RuVO4 (Cmmm), (100) surface, 13.0 Å film
functional: DFT-PBEsol
vacuum work function: 5.32 eV

intermetallic TiTa2NbAl12 (Pmmm), neutral antisite niobium on the aluminum sublattice (site 5 of 6), 32-atom cell, from the pure elements
functional: AM05
remark: doubtful: it includes the strain energy of another functional's geometry
E_form: 0.84 eV

KNiPS4 (P42/mnm), neutral vacant potassium site, 28-atom cell, from the pure elements
functional: PET-OMat-S (machine-learned potential)
E_form: 2.71 eV

intermetallic RuNi (P4/mmm)
functional: DFT-PBEsol
near-Fermi-level density of states (DOS, window half-width ≈ 0.2 eV): 1.433 states/eV per atom
mean Fermi velocity ⟨vF⟩: 3.563 10⁵ m/s

HgZnSeTe(11-20) surface (R3m), 8.6 Å film
functional: DFT-r2SCAN
valence band maximum below the vacuum level: 5.51 eV

C54 TiSi2 (Fddd)
functional: DFT-PBE
remark: doubtful: it includes the strain energy of another functional's geometry
E_form: -0.55 eV atom⁻¹
experiment: formation enthalpy = -171 kJ/mol (solute-solvent drop calorimetry)

Ag2Mg4Ga2Se3S5 (P1)
functional: DFT-PBEsol
remark: doubtful
mh* (harmonic average over directions): 1.236 m_0

intermetallic TiNbAl6 (C2/m), neutral vacant aluminum site (next to 8 Al, 3 Nb and 1 Ti), 24-atom cell
functional: DFT-r2SCAN
avg. 1NN radial relaxation around the defect (+ outward, − inward): -0.037 Å
largest displacement magnitude among host-lattice atoms: 0.131 Å

3R-molybdenum diselenide, isolated sheet, 4 layers
functional: rev-vdW-DF2
remark: doubtful
conduction band minimum below the vacuum level: 4.09 eV

CoNiGeSi (P21), (001) surface, 4.5 Å film
functional: DFT-PBE
remark: doubtful: it includes the strain energy of another functional's geometry
E_surf: 1.17 J/m^2

Cd5S3SeTe (R3m)
functional: PET-OMat-S (machine-learned potential)
GH: 16.08 GPa
Young's modulus (Voigt–Reuss–Hill average): 43.22 GPa
C11: 70.58 GPa
C12: 33.93 GPa
C13: 31.47 GPa
C33: 79.58 GPa

Cd3ZnSeSTe2 (Cm)
functional: PBE+D4
mean atomic volume: 29.2 Å³/atom

Al4TeSe2S (P3m1), neutral vacant tellurium site, 32-atom cell
functional: HSE06@PBE
calculated largest energy gap near the Fermi level: 1.226 eV
calculated highest occupied to lowest unoccupied eigenvalue gap: 1.226 eV

In2Ga2SSe3 (P3m1), phosphorus on the sulfur site, 1 in 4
functional: PBE0+D4
remark: doubtful
total spin moment ms of the cell: 0.500 μ_B
maximum local spin moment: 0.131 μ_B

Mn3Ir (P63/mmc), (0001) surface, 8.0 Å film
functional: RPBE
remark: doubtful
near-Fermi-level density of states (DOS, window half-width ≈ 0.2 eV): 1.265 states/eV per atom

hafnium platinum silicide HfPtSi2 (Pmn21), (100) slab, 6.2 Å film
functional: DFT-PBEsol
near-Fermi-level density of states (DOS, window half-width ≈ 0.2 eV): 0.446 states/eV per atom

In2Ga2AlP5 (Cm), Sn substituting for In (site 1 of 2), 1 in 6
functional: DFT-PBEsol
calculated largest energy gap near the Fermi level: 1.176 eV
calculated highest occupied to lowest unoccupied eigenvalue gap: 0.000 eV

ordered Sn0.25Si0.75 (P3m1), antimony on the tin site, 1 in 9
functional: DFT-r2SCAN
substitutional energy: 0.51 eV

tin disulfide(110) surface (I-42d), 11.7 Å film
functional: PET-MAD-S 1.6 (machine-learned potential)
E_surf: 0.61 J/m^2

ordered Si0.5Ge0.5 (Pmna), phosphorus on the germanium site, under -3% of biaxial strain in the (001) plane, 25% P
functional: AM05
calculated largest energy gap near the Fermi level: 0.220 eV
calculated highest occupied to lowest unoccupied eigenvalue gap: 0.000 eV
experiment: Si0.5Ge0.5 (alloy, amorphous): optical gap = 1.43 eV (film, hydrogenated a-Si,Ge:H, about 50 at.% Ge, magnetron sputtered, Tauc plot)

rock-salt MgS (Fm-3m), (001) surface, 10.4 Å film
functional: HSE06@PBE
valence band maximum below the vacuum level: 6.27 eV

In2TeSe (P3m1), sheet, 1 layer
functional: rev-vdW-DF2
E_form: -0.31 eV atom⁻¹

MoGeO4(010) surface (Cmmm), 10.1 Å film
functional: DFT-r2SCAN
remark: not the ground state
vacuum work function: 5.31 eV

ordered In0.75Ga0.25P(010) surface (Cm), 8.2 Å film
functional: MACE-MPA-0 (machine-learned potential)
E_surf: 0.56 J/m^2